When half-Heusler TiPtGe (F-43m) is calculated with OFR2, the V/N is 17.3 Å³/atom.
We ran HSE06 on Ga2AlSbTe3 (Cm) (on the lattice of Ga2AlAsTe3) and found that its calculated energy band gap is 0.87 eV.
When ordered Sc₀.₅In₀.₅N (Cm, monoclinic) is calculated with HISS (remark: doubtful), the hole effective mass m_h* harmonically averaged over directions is 0.753 m₀.
We ran PBEsol on Ba2PCl (R-3m) and found that its single-crystal elastic constant C33 is 38.30 GPa, its single-crystal elastic constant C44 is 19.25 GPa, its VRH Poisson's ratio is 0.265, its polycrystalline longitudinal sound velocity is 3.590 km/s, its v_t (polycrystal) is 2.030 km/s and its elastic Debye temperature θ_D is 207.6 K.
When Al₃Ti₆C₂N (Cm, monoclinic) (biaxially strained by -1.2% in the (010) plane) is calculated with r2SCAN, the V/N is 13.3 Å³/atom.
When NbAsS (Immm, orthorhombic) is calculated with PBEsol, the formation energy per atom is -0.77 eV atom⁻¹.
We ran r2SCAN+D3(BJ)-ATM on V₂LuYO₈ (I4̄m2, tetragonal) and found that its calculated energy band gap is 3.34 eV.
We ran r2SCAN on ordered Ga₂.₅Al₀.₅N₂Sb (Pmm2, orthorhombic) and found that its ρ is 6.032 g/cm³, its average nearest-neighbor distance ⟨d_NN⟩ is 2.080 Å, its length of lattice vector a is 3.221 Å, its b-axis lattice constant is 11.68 Å, its c-axis length is 4.939 Å and its mean bond length between the N site and its 4 nearest neighbours is 2.020 Å.
When WTi (Fd3̄m, cubic) (in the unit cell of VW) is calculated with OFR2, the density of states within about 0.2 eV of the Fermi energy is 1.378 states/eV per atom and the average Fermi velocity is 4.471 10⁵ m/s.
When Sn2SiC3 (Imm2) is calculated with PBEsol, the static dielectric constant ε_0 is 12.8.
We ran PBEsol on MgBeZn2Te4 (R3m) (remark: without LO-TO splitting) and found that its highest-frequency Γ mode without LO–TO splitting is 468 cm⁻¹.
When SO2 (Aea2) is measured, the highest zone-centre phonon is 1322 cm⁻¹ (infrared absorption). When SO2 (Fdd2) is calculated with PET-OMAD-S (machine-learned potential) (remark: without LO-TO splitting), the highest-frequency Γ mode without LO–TO splitting is 1269 cm⁻¹.
We ran rVV10 on ordered GaSe₀.₂₅S₀.₇₅ (Cm, monoclinic) and found that its bulk modulus B_0 is 34 GPa.
We ran MACE-MPA-0 (machine-learned potential) on Nb₂TiC₂ (R3̄m, rhombohedral) and found that its V/N is 12.5 Å³/atom.
When InCd₂NaSe₂S₂ (Fmm2, orthorhombic) is calculated with ωB97X, the calculated energy band gap is 6.28 eV.
We ran LDA on ordered Na₀.₅K₁.₅S (P4̄m2, tetragonal) (remark: doubtful: it includes the strain energy of another functional's geometry) and found that its formation energy per atom is -1.13 eV atom⁻¹.
When ordered PbGe₀.₅Si₃.₅ (Imm2, orthorhombic) is calculated with MS2 (remark: doubtful: so small a gap may close between the k-points), the calculated energy band gap is 0.10 eV.
We ran PBEsol on ordered Mg₀.₂₅Zn₀.₇₅S₀.₅Se₀.₅ (R3m, rhombohedral) (uniaxial [0001] strain of +1%) (remark: without LO-TO splitting) and found that its highest-frequency Γ mode without LO–TO splitting is 370 cm⁻¹.
We ran HSE06 on AlGa₂NAs₂ (P3m1, trigonal) (in the unit cell of In₂AlNAs₂) and found that its calculated energy band gap is 0.00 eV.
When BiIrTi (F4̄3m, cubic) is calculated with TPSSh, the V/N is 20.4 Å³/atom.
We ran r2SCAN on NbScSrBaO₆ (Cm, monoclinic) (biaxially strained by +1% in the (001) plane) and found that its longest Sr–neighbour distance in the first coordination sphere is 3.132 Å and its lattice strain Δd/d_0 of the (001) planes is -0.667 %.
When Hg4CdSeTe4 (R3m) (+2.4% shear strain between [11-20] and [0001]) is calculated with PBEsol, the lowest zone-center optical phonon frequency (negative if imaginary) is 15.78 cm⁻¹.
We ran WC on HfCu₂Ba₂Se₄S (Cm, monoclinic) (remark: doubtful: it includes the strain energy of another functional's geometry) and found that its formation energy referenced to the C2/m phases of Ba₂Cu₂HfS₅ and Ba₂Cu₂HfSe₅ is 9.048 meV per atom.
We ran PET-OMat-S (machine-learned potential) on HgCdMgTe₃ (P3m1, trigonal) and found that its lowest zone-center optical phonon frequency (negative if imaginary) is 23.08 cm⁻¹, its isotropic average of the lattice thermal conductivity tensor at 300 K is 1.984 W m-1 K-1, its lattice thermal conductivity κ_⊥ (normal to c) at 300 K is 2.290 W m-1 K-1, its c-axis κ_lat at 300 K is 1.372 W m-1 K-1 and its orientation-averaged phonon thermal conductivity at 300 K for isotopically pure material is 2.004 W m-1 K-1.